First-principles data

Task: estimate the PBEsol0 result for Sc2AlGaO6 [R3].
Answer: calculated band gap Eg 7.26 eV

Q: What does HSE06 give for Ta2ScLaO8 [Cm, monoclinic]?
A: The calculated band gap Eg is 4.89 eV.

Task: estimate the HSE06@PBE result for an isolated sheet of MoWS4 [Pmma, orthorhombic] (2-layer-thick film).
Answer: calculated band gap Eg 1.78 eV
In the lab, MoWS4 (alloy, P63/mmc) shows an optical gap of 1.87 eV (1 layer, reflectance contrast at room temperature).

Q: What does PBEsol give for the (11-20) facet of K4SeTe [R-3m, rhombohedral] (11.1 Å slab)?
A: The calculated band gap Eg is 1.83 eV.